| formula | symmetry | system | theory | remark | result | measured |
|---|---|---|---|---|---|---|
| PdIn₂ | - | (010)-oriented film, ~7 Å slab cut parallel to {100} of the tetragonal parent structure, with Au occupying the outermost In sites | LDA | doubtful | density of states within about 0.2 eV of the Fermi level 0.449 states/eV per atom | - |
| Mg₃SSeTe | P3m1 | (112̄0)-oriented surface, 4.2 Å thick film | HSE06@PBE | - | electron affinity 2.91 eV | - |
| Cd2HgSeTe2 | P3m1 | Mn substituting for Cd (next to 1 Se and 3 Te), 1 in 8 | r²SCAN | - | lattice constant a 4.546 Å; lattice constant c 11.08 Å; mean distance from the doped site to its 4 nearest neighbours 2.680 Å; change in volume per atom -0.955 % | - |
| A15 Nb₃Ir | - | neutral iridium vacancy (VIr), in the niobium-rich limit, using a cell of 32 atoms | BLYP | doubtful: it includes the strain energy of another functional's geometry | formation energy 2.69 eV | - |
| 3R-MoTe2 | R3m | sheet, 1 layer | r²SCAN | - | calculated band gap 1.18 eV | MoTe2 (phase not stated): optical gap 1.1 eV (monolayer, approximate optical transition energy) |
| HfNbCN | R3m | neutral hafnium vacancy (VHf), supercell size: 28 atoms, reference: pure elements | PET-OMat-S (machine-learned potential) | - | formation energy 4.05 eV | - |
| ZrMoSe4 | Cm | sheet, 2 layers | GGA-PBE | - | density of states within about 0.2 eV of the Fermi level 0.550 states/eV per atom | - |
| CrOBr | - | isolated sheet | GGA-PBE | - | calculated band gap 0.49 eV | - |
| Fe2CoNi | Imm2 | - | MEAM (force field) | - | bulk modulus 201 GPa | - |
| Y₇InO₁₂ | Pm | - | SevenNet-0 (machine-learned potential) | - | volume 14.0 Å³/atom | - |
| Nb₆AlAu | Pm3̄ | - | LDA | doubtful: the cell and its end members may not have kept one structure | energy of mixing from Nb3Au and Nb3Al in the Pm-3n structure -4.203 meV/atom | - |
| SiC | R3̄m | (112̄0)-oriented surface, 6.1 Å thick film | LDA | doubtful | work function 5.20 eV | SiC (phase not stated): work function 3.5 eV (effective Richardson value, thermionic emission) |
| HfSiC₂ | R3m | silicon-site gallium (GaSi), 1 of 7 replaced | MACE-MPA-0 (machine-learned potential) | - | substitution energy 0.62 eV | - |
| Sc3PbC | P4/mmm | N substituting for C, under -1.5% of biaxial strain in the (001) plane (on the ordered crystal's own axes), 12.5% N | GGA-PBEsol | - | density of states within about 0.4 eV of the Fermi level 0.489 states/eV per atom | - |
| Zr2Ti3N5 | C2/m | neutral Zr vacancy, 30-atom cell, from the pure elements | revTPSS | doubtful: it includes the strain energy of another functional's geometry | formation energy 3.37 eV | - |
| SnSi₂N₄ | Pm | - | GGA-PBEsol | doubtful | hole mass (harmonic mean over directions) 3.051 m_e | - |
| Ga₂BAl₃As₆ | P31m | - | WC | doubtful: it includes the strain energy of another functional's geometry | energy of mixing from GaAlAs2 and BAlAs2 in the P3m1 structure -32.19 meV/atom | - |
| Hf2SnSiO8 | I-4m2 | - | r²SCAN | - | highest zone-centre vibration of the computed cell 958.0 cm⁻¹; energy of mixing from HfSiO4 and HfSnO4 in the I41/amd structure 35.45 meV/atom | - |
| MgCd₂Zn₂CoO₆ | Cm | - | GGA-PBE | - | formation energy -1.31 eV/atom | - |
| GdYGe₂ | Amm2 | (010)-oriented surface, 4.3 Å thick film | LDA+U | doubtful | density of states within about 0.2 eV of the Fermi level 0.855 states/eV per atom; spin polarisation near the Fermi level -8.49 % | - |
| alpha-Sr₂CrO₄ | I4/mmm | (001)-oriented surface, 18.8 Å thick film | r²SCAN | - | surface energy 0.70 J/m2 | - |
| In₃GaSb₄ | Cm | (010)-oriented surface, 11.6 Å thick film | GGA-PBE | - | ionization energy 4.53 eV | - |
| Pt₃TeSe₅ | Cm | neutral selenium vacancy (VSe) (site 5 of 5), supercell size: 27 atoms, reference: pure elements | PET-OMAD-S (machine-learned potential) | doubtful: it includes the strain energy of another functional's geometry | formation energy 2.22 eV | - |
| bcc Mo | - | (110)-oriented surface, 6.7 Å thick film | GGA-PBEsol | - | work function 4.78 eV | work function 4.95 eV ((110) face) |